Calculated properties

trigonal TaTi₂MoCN₃ (space group P3m1) | DFT (PBE) | D_calc 8.486 g cm⁻³ | ⟨d_NN⟩ 2.185 Å | unit-cell parameter a 2.944 Å | lattice parameter c 11.12 Å | mean Ti-site bond distance (CN = 6) 2.188 Å
In2Al3P2As3 (space group R3m), -0.5% biaxial strain in the (11-20) plane | DFT (PBEsol) | computed energy band gap 0.89 eV
monoclinic Sc₂GeSiO₇ (space group Cm), (001) plane strained biaxially by +1.5% | DFT (PBEsol) | unit-cell parameter a 6.575 Å | length of lattice vector b 8.742 Å | lattice parameter c 4.761 Å | D_calc 3.770 g cm⁻³ | ⟨d_NN⟩ 1.758 Å | shortest Ge–X distance (X in the first shell) 1.741 Å
monoclinic Ta₃NbO₁₀ (space group Pm), (001) plane strained biaxially by +1% | SevenNet-l3i5 (machine-learned potential) | volume per atom 14.4 Å3/atom
tetragonal Pb₄C₃Ge (space group P4̄m2) | DFT (r2SCAN) | lowest Γ-point phonon frequency excluding acoustic modes (imaginary reported as negative) 32.95 1/cm
tetragonal Cs₂CuPBr₆ (space group P4/mmm) | DFT (r2SCAN) | enthalpy of formation -1.12 eV per atom
CdSiCS (space group P3m1), -1.5% uniaxial strain along [0001], other dimensions held | SevenNet-0 (machine-learned potential) | lowest Γ-point phonon frequency excluding acoustic modes (imaginary reported as negative) 94.86 1/cm
cubic WO₃ (space group Pm3̄m) | DFT (PBE) | lowest Γ-point phonon frequency excluding acoustic modes (imaginary reported as negative) -283.6 1/cm
trigonal Al₂PAs (space group P3m1), [0001] axis strained uniaxially by +3% | DFT (PBE) | conduction-band effective mass 0.32 m_0
trigonal NbSnS₂Se₂ (space group P3m1) | DFT (PBE) (remark: doubtful: it includes the strain energy of another functional's geometry) | enthalpy of formation -0.57 eV per atom
cubic MgCd₂TeO₆ (space group Fm3̄m) | LDA (VWN) | density of states within about 0.2 eV of the Fermi energy 0.024 states/eV per atom
cubic PbTiO₃ | r2SCAN+SOC | Voigt-Reuss-Hill Poisson ratio ν_VRH 0.273 | polycrystalline longitudinal sound velocity 6.382 km s⁻¹ | speed of sound (shear waves, polycrystal) 3.569 km s⁻¹ | elastic Debye temperature θ_D 514.9 K; vs lab value: PbTiO3 (perovskite, P4mm): Poisson's ratio = 0.2 (ceramic, approximate); PbTiO3 (P4mm): Debye temperature = 337 K (polycrystal, calorimetric, specific heat)